First-principles data

At the GGA-PBE level, LaH2Cl in #191 shows a density of 3.483 g/cm³, a mean distance to the nearest neighbour of 2.503 Å, a lattice constant a of 4.161 Å, a lattice constant c of 5.608 Å and a mean distance from the La site to its 6 nearest neighbours of 2.402 Å.

At the GGA-PBE level, Ni5PtFe6 in #123 shows a density of states within about 0.4 eV of the Fermi level of 0.789 states/eV per atom, a spin polarisation near the Fermi level of -50.95 % and a largest spin moment on one atom of 2.709 μB.

According to GGA-PBE, Ru2CO in #187 (remark: doubtful: it includes the strain energy of another functional's geometry) has an energy of formation of 0.26 eV per atom.

According to r²SCAN, AlIn3N4 in Cm (-2.25% biaxial strain in the (010) plane) has a lattice constant a of 12.32 Å, a lattice constant b of 3.495 Å, a lattice constant c of 5.821 Å, a density of 6.404 g/cm³, a mean distance to the nearest neighbour of 2.006 Å and a shortest distance from N to its first shell of neighbours of 1.885 Å.

At the EAM (force field) level, PbMg2 in #225 (uniaxially strained by +1.5% along [001]) shows a volume of 30.6 Å³ per atom. Experiment gives unstrained PbMg2 (Fm-3m) a volume of 26.62 Å³/atom (diffraction).

According to GFN1-xTB (tight binding), Al3P2As in #156 has a volume of 21.5 Å³ per atom.

According to GGA-PBE, RuCoNiAl6 in P3m1 has a density of states within about 0.2 eV of the Fermi level of 0.542 states/eV per atom.

At the GGA-PBEsol level, In3Ga in Cmmm (at 2 GPa) (remark: doubtful) shows a mean Fermi velocity of 10.93 10⁵ m/s.

At the GGA-PBE level, GaInNSb in #160 (ε_biax = +0.8% in the (0001) plane) (remark: doubtful) shows a mean Fermi velocity of 4.073 10⁵ m/s.

According to r²SCAN, Sn in #194 has a volume of 35.3 Å³ per atom. In the lab, Sn (I41/amd) shows a volume of 27.05 Å³/atom (diffraction).

According to r2SCAN+D3(BJ), AuLuSSe in #109 (remark: doubtful: it includes the strain energy of another functional's geometry) has an energy of formation of -1.22 eV per atom.

At the optB88-vdW level, Sn3TiS4Te4 in #12 (remark: without LO-TO splitting) shows a top optical phonon of 303 cm⁻¹.

According to BLYP, NaGaSe2 in I4/mcm has a mean electron mass of 0.33 electron masses.

According to GGA-PBE, InAlN2 in P-6m2 (at 8 GPa) has a mean electron mass of 0.15 electron masses.

According to r²SCAN, CrCuS2 in #160 has a lowest optical phonon at the zone centre (negative if imaginary) of 79.51 cm⁻¹.

At the optB88-vdW level, Sn2SSe in #31 (ε_biax = -1% in the (010) plane) shows a calculated band gap of 0.54 eV.